DFT results

* spinel tin nitride, gap: HSE06, wavelength: 193, period: 100, width: 30, height: 150: an index that was given by hand (remark: with an index that was given by hand) 193 nm extinction ratio as a wire-grid polarizer 57.1 dB, pass-axis transmittance of the wire grid at 193 nm 16 %, film refractive index at 193 nm 2.88, extinction coefficient k of the film at 193 nm 1.01
* Sr5Ta4O15 in P-3c1: r²SCAN formation energy per atom -3.3 eV per atom
* NbPSe in Immm: GGA-PBEsol formation energy per atom -0.8 eV per atom
* orthorhombic SrP6N12H4 in Cmce: r2SCAN+rVV10 D_calc 3.04 g/cc, E_compound − E_competing phases -12 meV per atom, atomization energy per atom 4.64 eV per atom
* chalcopyrite BeSnAs2: full matrix elements in PBEsol, on HSE06's bands mobility of electrons from a full-matrix-element calculation 340 cm² V⁻¹ s⁻¹, full-matrix-element hole mobility 710 cm² V⁻¹ s⁻¹
* orthorhombic yttrium gallium oxide (YGaO3) in Pnma, temperature: 300: Boltzmann equation in PET-MAD, on a structure that the potential relaxed and DFT didn't directionally averaged lattice contribution to the thermal conductivity at 300 K (MLFF + BTE) 6.79 W/(m·K), BTE-calculated κ_latt in the direction of easiest heat flow at 300 K (ML interatomic potential) 7.55 W/(m·K), LTC in the most thermally resistive direction at 300 K from the phonon Boltzmann equation with MLIP force constants 6.09 W/(m·K), anisotropy factor κ_lat(max)/κ_lat(min) at T = 300 K from the BTE with MLIP force constants 1.24, κL,avg (300 K, isotopically pure, BTE, MLIP) 6.80 W/(m·K), mode-averaged relative phonon linewidth ⟨Γ/ω⟩ (MLFF + BTE, 300 K) 2.36 %
* ScZr2Te4 in C2/m: the Boltzmann equation for a metal (on r2SCAN's electron-phonon coupling, with PBEsol's spin-orbit correction) electronic mean free path ℓ at T = 300 K from r²SCAN, with any spin–orbit coupling correction included 1.5 nm, phonon-limited electrical resistivity at 300 K (r2SCAN, including any spin-orbit correction) 289.63 uOhm cm, r2SCAN resistivity of a square wire of width 8 nm at 300 K, including any spin-orbit correction 241.7 uOhm cm, electron Drude lifetime τD at T = 300 K from r2SCAN, with spin–orbit correction if any 3.3 fs, ratio of the largest to the smallest principal resistivity 3.22, electron-phonon resistivity at 300 K along the direction of highest conductivity 222.35 uOhm cm
* hexagonal intermetallic Ba3Ir(11-20) surface in P6_3/mcm: r²SCAN surface energy per unit area 0.2 J m⁻²
* beta′-lithium nickel phosphate(010) surface: r2SCAN+U valence band maximum below the vacuum level 7.8 eV
* rhombohedral intermetallic CaY3In4 in R-3m: r2SCAN+rVV10 volume per atom 26 A^3/atom
* rhombohedral LaAlO3 in R-3c: r2SCANh, of the electrons alone, at long wavelengths optical anisotropy Δn 0.014, refraction index 2.052; vs experiment: refractive index 2 (at 1240 nm, spectroscopic ellipsometry)
* alpha-Bi2O3 in P21/c: Boltzmann equation in r2SCAN+rVV10 off-diagonal share of the lattice thermal conductivity at 300 K from r2SCAN Boltzmann transport 19.38 %, κL,max/κL,min at 300 K (r2SCAN, BTE) 1.50, lattice contribution to the thermal conductivity along the least conducting axis at 300 K, calculated by solving the BTE with the r²SCAN functional 1.70 W/(m·K), average phonon linewidth-to-frequency ratio at 300 K from the Boltzmann transport equation with r2SCAN 4.19 %, orientation-averaged phonon thermal conductivity at 300 K from r²SCAN Boltzmann transport calculations 2.13 W/(m·K), average lattice thermal conductivity at 300 K for a grain size of 20 nm (r2SCAN+rVV10) 1.31 W/(m·K)
* gamma-SeO2 in Pmc21: HSE theoretical VBM–CBM gap 5.1 eV
* LaCu2Sb2 in P4/nmm: r²SCAN volume per atom 22 A^3/atom
* tetragonal potassium osmium silicide (KOsSi) in P4/nmm, (001) surface plane: r2SCAN+rVV10 workfunction 2.1 eV
* tetragonal lithium magnesium silicide (Li2Mg3Si2) in P4_2mc: r2SCANh theoretical Eg (direct) 0.84 eV, D_calc 1.85 g/cc, E_compound − E_competing phases 20 meV per atom
* monoclinic calcium zinc phosphide (Ca3Zn2P4) in C2/m: Boltzmann equation in r2SCAN off-diagonal share of the lattice thermal conductivity at 300 K from r2SCAN Boltzmann transport 5.00 %, average phonon linewidth-to-frequency ratio at 300 K from the Boltzmann transport equation with r2SCAN 1.90 %
* orthorhombic intermetallic La2Pt4Al3 in Cmce: r2SCAN with the coupling to phonons Sommerfeld constant γ from r2SCAN 15.61 mJ/(mol K²)
* orthorhombic intermetallic Pd2SnBi in Pmmn: r2SCAN+rVV10 theoretical VBM–CBM gap 0.0 eV
* hexagonal intermetallic Ba2Zn3Al in P-6m2: r²SCAN shear modulus 8 GPa, Young's modulus E 22 GPa
* hexagonal Ti3C2Sb in P6_3/mmc: r²SCAN D_calc 6.04 g/cc, E_compound − E_competing phases -9 meV per atom, atomization energy per atom 6.16 eV per atom, electronic DOS g(EF) 0.40 per eV per atom
* orthorhombic gadolinium zirconium oxide (Gd2ZrO5) in Cmcm: HSE06, on the structure from r2SCAN, of the electrons alone, at long wavelengths HSE06-calculated refractive-index anisotropy Δn 0.046, HSE06 refractive index 1.882
* tetragonal Ag2CdSiTe4 in I-4: a fit to the RPA's screening (on r2SCAN's bands) screening parameter μ 1.16 Å⁻¹
* CuPt-ordered InSb0.5As0.5: r²SCAN photon-energy span of the hyperbolic band 0.00 eV, C* value in CIELAB colour space 4, lightness L* 68.7, redness (a*) 3, CIE b* 3, solar-weighted absorptance of a planar surface 62 %